First-principles data

Formula; Symmetry; Case; experimental value; Method; Remark; Volume [Å³/atom]
Y2SeSTe; Imm2; -; -; r2SCAN meta-GGA; -; 31.3
Sn6Se2TeS3; C2; -; -; r2SCAN+SOC; doubtful: the cells may differ in a second way, such as a distortion that only some of them made, so their differences needn't come from the stated change; 27.5
BaRh2GaAs; I4mm; -; -; PET-OMat-S (machine-learned potential); -; 21.9
SrNiSn2Ge; I4mm; -; -; WC; -; 22.2
Ta2NbVS8; Pmm2; -; -; rVV10; -; 19.7
Sc4P3S; Pm-3m; -; -; GGA-PBEsol; -; 17.8
TiCoAgCu; P4mm; -; -; PET-OMat-S (machine-learned potential); -; 14.2
InSnBi; F-43m; -; -; PBEsol+D3(BJ); -; 31.2
15R-carborundum; R3m; at 5 GPa; SiC (P3m1) at ambient pressure: volume 10.35 Å³/atom (diffraction); r2SCAN meta-GGA; -; 10.1
BaIr2As2; I4/mmm; -; -; MS2; -; 21.1
Ag2In2Se3S; Pm; -1% uniaxial strain along [010]; -; HSE06 hybrid DFT; -; 27.7
Sr2TiPbO6; Fm-3m; -; -; rSCAN; -; 13.4
CaAu2Ge2; I4/mmm; -; volume 20.08 Å³/atom (diffraction); HSE06 hybrid DFT; -; 20.5
LaNiZn4; P-6m2; -; -; r2SCAN meta-GGA; -; 16.9
Ti2TaCd; Fm-3m; -; -; r2SCAN meta-GGA; -; 17.6
AlSiS; R-3m; -; -; PET-OMAD-S+D3(BJ) (machine-learned potential); -; 20.3
Pb2MgSe3; P-3m1; -; -; PET-OMAD-S (machine-learned potential); -; 25.7
Ga4SnSb2Te; I-42m; -; -; r2SCAN+rVV10+SOC; -; 29.0
Be3ZnSe4; P-43m; at 8 GPa; -; PET-OMAD-S (machine-learned potential); -; 16.6
Sr2FeCuO6; R-3; -; -; GGA-PBEsol; -; 11.0
KYS2; P-3m1; -; KYS2 (R-3m): volume 25.54 Å³/atom (293 K, diffraction); PET-MAD-S 1.6+D3(BJ) (machine-learned potential); -; 25.8
InTiPt6; P4/mmm; -; -; HSE06 hybrid DFT; -; 15.5
Cr2AlB; P63/mmc; -0.8% uniaxial strain along [11-20]; -; SevenNet-0 (machine-learned potential); -; 10.9
Sn7GeAs8Se8; P2; at 2 GPa; -; PET-OMat-S+D3(BJ) (machine-learned potential); -; 26.0